Calculated properties

Mg3Cd2Zn3Se8 in Cmm2 was studied in DFT-PBEsol, where its lattice constant a equals 8.269 Å, its lattice constant b equals 8.271 Å and its lattice constant c equals 11.77 Å.

the (11-20) EuGaAl2As surface in P3m1 (6.3 Å thin film) was studied in DFT-PBEsol, where its mean distance to the nearest neighbour equals 2.639 Å, its distance between the film's outermost nuclei equals 4.882 Å and its shortest distance between two atoms equals 2.522 Å.

Within vdW-DF-C09, the (100) surface of Ta4NbC5 in C2/m (9.1 Å film) is found to have a density of states within about 0.2 eV of the Fermi level of 0.292 states/eV per atom.

NbW2CN2 in P-6m2 was studied in PET-MAD-S 1.6 (machine-learned potential) (remark: without LO-TO splitting), where its top optical phonon equals 549 cm⁻¹.

rhombohedral BiAlO3 in R3c was studied in PET-OMat-S (machine-learned potential), where its bulk modulus equals 126 GPa.

Within HSE06+D3(BJ)-ATM, MgZn5O6 in Cm is found to have a calculated widest gap near the Fermi level of 2.891 eV and a calculated gap between filled and empty levels of 2.891 eV.

the (100) CoNiSi2 surface in P21 (8.8 Å thin film) was studied in DFT-PBEsol, where its mean distance to the nearest neighbour equals 2.248 Å, its distance between the film's outermost nuclei equals 7.832 Å and its shortest distance between two atoms equals 2.192 Å.

NbSnS4 in P-3m1 was studied in LAK, where its density of states within about 0.4 eV of the Fermi level equals 0.302 states/eV per atom.

Within PBE+D3(BJ), the (010) Ca2SnO4 surface in Pbam (9.7 Å thin film) is found to have an ionization potential of 5.26 eV.

Within GFN1-xTB (tight binding), a neutral Si monovacancy (V_Si) (site 3 of 4) in SnSi4C3Ge2 in P3m1 (30-site supercell) is found to have a density of states within about 0.4 eV of the Fermi level of 0.312 states/eV per atom.

MgZnO2 in P4/mmm was studied in DFT-PBEsol (remark: doubtful: it includes the strain energy of another functional's geometry), where its energy of formation equals -2.08 eV per atom.

the (111) antifluorite K2PtCl6 surface (11.5 Å thin film) was studied in DFT (LDA), where its surface energy equals 0.20 J/m².

Within r2SCAN+D3(BJ), SnF4 in I4/mmm is found to have a calculated band gap of 4.22 eV.

Within PET-OMat-S+D3(BJ) (machine-learned potential), a sheet of HfSnS2Se2 in Pm (2 layers) is found to have a cleavage energy of 0.37 J/m².

Within DFT-PBE, a substitutional N impurity at the S site (N_S) in Zr2O2TeS in P21 (1 of 4 replaced) is found to have a lattice constant a of 6.147 Å, a lattice constant b of 5.903 Å, a lattice constant c of 5.871 Å, a mean distance from the doped site to its nearest neighbour of 1.991 Å and a change in volume per atom of 2.110 %.

Within DFT-PBE, HfWO4 in Cmmm (remark: doubtful: it includes the strain energy of another functional's geometry) is found to have an energy of formation of -2.50 eV per atom.

Within HSE06@PBE, a sheet of In3Al2GaSe6 (remark: doubtful) is found to have an electron affinity of 4.23 eV.

Within DFT-PBEsol, a (001) film of TiSi2 (about 8 Å thick) is found to have a lattice constant a of 4.733 Å, a lattice constant b of 4.733 Å, a mean distance to the nearest neighbour of 2.506 Å and a height between the outermost atoms of 6.398 Å.

Measurements on Mo3InSe3 (P63/m) find a band gap of 0 eV (a metal, no gap). Within DFT (LDA), Mo3InSe3 in P63/m is found to have a calculated band gap of 0.00 eV.

InGa2Al3P6 in Cm was studied in DFT-PBEsol, where its density equals 3.421 g/cm³, its mean distance to the nearest neighbour equals 2.371 Å, its lattice constant a equals 6.769 Å, its lattice constant b equals 11.73 Å, its lattice constant c equals 6.758 Å and its β of the conventional cell equals 109.5 °.

Experiment gives CaCd2Sb2 (P-3m1) a = 4.649, c = 7.597 Å (diffraction). Within DFT-PBEsol, CaCd2Sb2 in P-3m1 is found to have a lattice constant a of 4.639 Å, a lattice constant c of 7.491 Å, a density of 6.047 g/cm³, a mean distance to the nearest neighbour of 2.931 Å and a mean distance from Ca to its 6 nearest neighbours of 3.205 Å.

In experiments on LiI (P63mc), the optical gap is 6.12 eV (film, exciton spectrum). A neutral I vacancy in LiI in P63mc (under -1.2% of biaxial strain in the (0001) plane, 36-atom cell) was studied in hybrid DFT (HSE06), where its calculated widest gap near the Fermi level equals 3.082 eV, its calculated gap between filled and empty levels equals 1.132 eV, its net spin moment of the cell equals 1 μB and its largest spin moment on one atom equals 0.023 μB.

Bi substituting for Sn (site 3 of 3) in SnSiC2 in P3m1 (11.1% Bi) was studied in PW91, where its calculated widest gap near the Fermi level equals 0.740 eV and its calculated gap between filled and empty levels equals 0.084 eV.

the (101) SrCo2As2 surface in I4/mmm (3.7 Å thin film) was studied in DFT-PBE, where its mean distance to the nearest neighbour equals 2.455 Å, its distance between the film's outermost nuclei equals 2.650 Å and its shortest distance between two atoms equals 2.270 Å.

Measurements on bulk BeTe (F-43m) find a smallest direct gap of 4.2 eV. the (11-20) wurtzite BeTe surface (4.0 Å thin film) was studied in hybrid DFT (HSE06), where its calculated smallest direct gap equals 3.766 eV.

Within PET-OMat-S+D3(BJ) (machine-learned potential), the (110) tetragonal AgGaS2 surface (7.9 Å thin film) is found to have a surface energy of 0.58 J/m².

the (010) Cd3Zn2S5 surface in Cm (4.0 Å thin film) was studied in HSEsol, where its electron affinity equals 3.45 eV.

Within PBE+D3(BJ), a neutral Se monovacancy (V_Se) (site 1 of 7) in TiPt3SSe7 in Pm (24-site supercell) is found to have a mean outward shift of the defect site's first shell of neighbours of 0.012 Å and a largest shift of a host atom of 0.061 Å.

A neutral Mn-on-Ni antisite in Ni2MnIn in Fm-3m (32-atom cell, from the pure elements) was studied in PET-OMat-S (machine-learned potential), where its defect formation energy equals 0.97 eV.

Within DFT-PBE, a substitutional P impurity at the Si site (P_Si) (site 3 of 3) in Ge5Si3 in P3m1 (1 of 12 replaced) is found to have a substitution energy of 0.31 eV.

Within DFT-PBEsol, Al3InGaAs5 in Pm is found to have a hole mass (harmonic mean over directions) of 0.166 m_e and an energy of mixing from In4GaAs5 and Al4GaAs5 in the R3m structure of 5.660 meV/atom.

A neutral N interstitial (N_i) in TaNb2N3 in P-6m2 (24-atom supercell, referenced to the pure elements) was studied in LAK (remark: doubtful: it includes the strain energy of another functional's geometry), where its defect formation energy equals 6.08 eV.